rock-salt GaTe (Fm-3m), -0.75% uniaxial strain along [001] by OFR2 → atomic volume 24.2 Å³/atom [experiment: unstrained GaTe (C2/m): volume = 29.94 Å³/atom (diffraction)]
AsSeF (P21) by DFT (LDA) → electron band mass 0.45 m_e
copper zirconium telluride Cu2ZrTe3 (Imm2) by hybrid DFT (HSE06) → calculated direct band gap 1.307 eV, harmonic average of the effective mass of holes over crystal directions 0.464 m_e
Mn5Au intermetallic (Cmmm) by DFT-PBEsol → vL (polycrystal) 5.192 km s⁻¹, shear sound speed (polycrystalline) 3.212 km s⁻¹, Debye characteristic temperature from elastic data 459.4 K